Calculated properties

crystal; symmetry; system; experiment; functional; remark; electron affinity (EA) [eV]
BeZn2SSe2; P3m1; (11-20) face, 7.6 Å slab; -; r²SCAN; -; 3.1
Ga2Al3As5; -; (100) thin film, ~8 Å slab cut parallel to {110} of the cubic parent structure, with P occupying the outermost As sites; -; GGA-PBE; -; 4.1
CrOCl (chromium(III) oxychloride); Pmmn; two-dimensional crystal, 3-layer slab; -; rVV10; -; 5.1
ZrS2; -; neutral S vacancy in a sheet, under -0.75% of biaxial strain in its plane, 36-atom cell; -; HSE; -; 5.0
AlSb (aluminum antimonide); -; (110) face, 13.1 Å slab; electron affinity 3.65 eV (single crystal, (110) face, photoelectric threshold minus gap); HSE; -; 4.0
In3AlGa2P3As3; P31m; (10-10) face, 18.5 Å slab; -; HSE06@PBE; -; 3.8
SrZrO3; Pnma; (100) surface, 8.7 Å film; -; TPSS; -; 2.1
alpha-GeSe; Pnma; sheet, 4 layers; GeSe (Pnma): electron affinity 4.27 eV (ionisation energy less the band gap); LAK; -; 3.5
InGaO3; R-3; (0001) face, 9.4 Å slab; -; LDA; -; 5.1
TiMoN2O2; C2/m; (001) face, 6.3 Å slab; -; optB88-vdW; -; 5.1
CdSiCTe; R3m; (11-20) face, 7.8 Å slab; -; GGA-PBEsol; -; 4.4
chalcopyrite CdSiAs2; I-42d; (110) surface, 6.3 Å film; CdSiAs2 (chalcopyrite, I-42d): electron affinity 3.85 eV; r²SCAN; -; 4.7
C (carbon); -; silicon on a lattice site in a sheet, in-plane εxx = εyy = +3.2%, 1/32 substitution; -; GGA-PBE; -; 4.4
wurtzite aluminum phosphide; -; (10-10) face, 16.7 Å slab; -; MS2; -; 3.7
CsSbF6 (cesium hexafluoroantimonate); R-3; (11-20) face, 7.6 Å slab; -; LDA; -; 4.6
hexagonal-diamond germanium; -; (10-10) face, H-terminated 17.3 Å slab; -; GGA-PBE; -; 3.8
In2AlSb3; I-4m2; (100) face, 9.1 Å slab; -; PBE+D3; -; 3.9
WMoSSe3; Cm; two-dimensional crystal, 2-layer slab; -; PBE+D3(BJ); doubtful; 4.2
B3N2As; Imm2; (100) face, 8.6 Å slab; -; BLYP; -; 3.8
Sc2InAlN4; C2/m; (010) surface, 6.4 Å film; -; LDA; -; 3.6
CaTiO2Te; P3m1; (11-20) face, 7.3 Å slab; -; GGA-PBEsol; -; 3.4
Mg2ZnO3; Immm; (010) surface, 8.6 Å film; -; r²SCAN+rVV10; -; 2.1
LuN; Fm-3m; (110) surface, 10.1 Å film; -; HSE06+D3(BJ); -; 2.1
Ge2PBr; Pmn2_1; two-dimensional crystal, 1-layer slab; -; r²SCAN; -; 4.3
CdCl2 (cadmium chloride); -; two-dimensional crystal; -; GGA-PBE; -; 4.2
GeSi5; P3m1; (11-20) face, H-terminated 5.9 Å slab; -; PBE0@PBE; -; 2.8
Al2CTe; R3m; (11-20) surface, 7.2 Å film; -; r²SCAN; -; 3.7
CdMnTe2; P3m1; (11-20) surface, 9.0 Å film; -; HSE; not the ground state; 3.4
thortveitite-type cadmium pyroarsenate; C2/m; (110) face, 11.1 Å slab; -; PBE0@PBE; -; 4.7
Al2PAs; R3m; (11-20) surface, 9.9 Å film; -; HSE06@PBE; -; 4.4
chalcostibite-type copper antimony diselenide; -; (010) face, 10.1 Å slab; CuSbSe2 (Pnma): electron affinity 3.84 eV (hydrazine solution-processed film, from valence band edge plus gap); GGA-PBE; -; 4.4
KCaCO3F; P-6m2; (11-20) face, 12.9 Å slab; -; WC; -; 1.1